BaGaGeH (space group P3m1), (11-20) surface, 8.6 Å film / DFT-LDA / theoretical smallest direct gap 0.736 eV
Sc5P4O (space group I4, #79), vanadium substitutional on Sc (13-fold site), 1 of 15 replaced / vdW-DF (remark: doubtful: it includes the strain energy of another functional's geometry) / substitution energy 2.35 eV
Mg2Pb2SnS5 (space group R3m), (11-20) surface, 7.9 Å film / HSE06 hybrid DFT (remark: doubtful: the cells may differ in a second way, such as a distortion that only some of them made, so their differences needn't come from the stated change) / theoretical smallest direct gap 2.510 eV
A15 V3Si, Ru substitutional on vanadium (Ru_V), 1 of 24 replaced / DFT (PBEsol) / substitution energy -1.03 eV
KTe3O6F (space group R-3), neutral F vacancy, 44-atom cell, from the pure elements / SevenNet-l3i5 (machine-learned potential) / formation energy 3.40 eV
CaCoNiGe2 (space group I-4m2), neutral Ge interstitial, 25-atom cell / r2SCAN meta-GGA / largest shift of a host atom 1.520 Å
RbNaPb2Sb2 (space group Cm, #8) / HSE06 hybrid DFT / volume 36.9 Å³ per atom
Rh3Pt7 (space group C2/m, #12), (100) surface, d_slab = 13.7 Å / HSE06 hybrid DFT / theoretical band gap 0.00 eV
ThNAt (space group P4/nmm, #129) / HSE06+D3(BJ) / theoretical widest gap near the Fermi level 3.373 eV / theoretical gap between filled and empty levels 3.373 eV
Hf2TaNb3C6 (space group P-3m1, #164), neutral C vacancy (V_C) (next to 3 Hf and 3 Nb), periodic cell with 48 atoms / r2SCAN meta-GGA / mean outward shift of the defect site's first shell of neighbours 0.065 Å / largest shift of a host atom 0.085 Å
Au2Cu8Ge, slab model of the (100) surface, ≈13-Å-thick layer with the outermost Au substituted by Hg, indices in the ordered crystal's lattice basis / DFT-LDA / density of states within about 0.2 eV of the Fermi level 0.365 states/eV per atom
CdI2, Br substituting for I in a sheet, 1 in 24 / r2SCAN meta-GGA / electron affinity 3.76 eV
Ba2MgN6Ge6O6 (space group R-3) / revTPSS / theoretical band gap 2.63 eV
Au3Cu2 (space group Immm), (001) surface, 7.5 Å film / r2SCAN meta-GGA / theoretical band gap 0.00 eV
Y4RhAl (space group F-43m, #216), Au substitutional on Rh (Au_Rh), 1 of 4 replaced / HSE06 hybrid DFT / substitution energy 0.62 eV
Ti3Pt5 (space group P4/mmm) / r2SCAN meta-GGA / lattice constant a 3.317 Å / lattice constant c 11.36 Å / density 14.87 g/cm³ / mean distance to the nearest neighbour 2.661 Å / shortest distance between two atoms 2.607 Å
Zn7S5SeTe (space group R3m), neutral Zn vacancy (site 6 of 7), 42-atom cell, from the pure elements / PET-OMat-S (machine-learned potential) / formation energy 3.24 eV
GaAl2P3 (space group C2221), (110) surface, 10.4 Å film / HISS / electron affinity 4.53 eV
Pt2B (space group P6_3/mmc, #194), Ir substitutional on Pt (Ir_Pt), 1 of 16 replaced / HSE06 hybrid DFT (remark: doubtful: it includes the strain energy of another functional's geometry) / substitution energy 0.30 eV
MnAu8Cu2, slab model of the (110) surface, slab thickness of about 8 Å, surface indexed in the ordered cell / r2SCAN meta-GGA / theoretical band gap 0.00 eV
ordered Sn0.1875Ge0.8125 (space group Cm, #8) / r2SCAN meta-GGA / density of states within about 0.4 eV of the Fermi level 0.097 states/eV per atom
Mg3Zr2TaZn3Sn3 (space group P-1, #2) / GAM / formation energy -0.12 eV per atom
V2NAs (space group P63/mmc) / HSE06 hybrid DFT / theoretical band gap 0.00 eV
Cd5S3Se2 (space group Immm), P substituting for S (site 1 of 2), 1 in 9 / DFT (PBEsol) (remark: doubtful: it relaxed to a cell whose proportions differ from the given one's by over 8%) / density of states within about 0.4 eV of the Fermi level 0.320 states/eV per atom
alpha-TeO2 (space group P41212), W substituting for Te, 1 in 8 / HSE06 hybrid DFT / lattice constant a 4.964 Å / lattice constant c 7.197 Å / mean distance from the doped site to its 4 nearest neighbours 1.988 Å / change in volume per atom -3.811 %
zircon-type CeSiO4 / DFT (PBEsol) / volume 12.6 Å³ per atom [experiment: volume = 12.49 Å³/atom (diffraction)]
Mg2C3 (space group C2/m, #12), Si substitutional on C (Si_C) (5-fold site), 1 of 36 replaced / HSE06 hybrid DFT / theoretical widest gap near the Fermi level 1.899 eV / theoretical gap between filled and empty levels 1.899 eV
WAlO4 (space group P21/c), (001) surface, 10.0 Å film / DFT-LDA / theoretical band gap 0.00 eV
RuNi2Ga3 (space group P4/mmm, #123), (110) surface, d_slab = 8.5 Å / r2SCAN meta-GGA / mean distance to the nearest neighbour 2.465 Å / distance between the film's outermost nuclei 6.589 Å / shortest distance between two atoms 2.386 Å
Ti2TaW3N6 (space group Pmm2, #25), neutral Ta on the W site (Ta_W) (site 2 of 2), 24-atom simulation cell, with respect to the elemental phases / SCAN+rVV10 (remark: doubtful: it includes the strain energy of another functional's geometry) / formation energy -2.04 eV
Hf4CN3 (space group P-3m1, #164) / rev-vdW-DF2 / density of states within about 0.2 eV of the Fermi level 0.239 states/eV per atom
Rh4Al3GaGe2 (space group Cm, #8) / r2SCAN meta-GGA / density 7.650 g/cm³ / mean distance to the nearest neighbour 2.502 Å / lattice constant a 12.61 Å / lattice constant b 4.133 Å / lattice constant c 7.159 Å / β of the conventional cell 124.6 °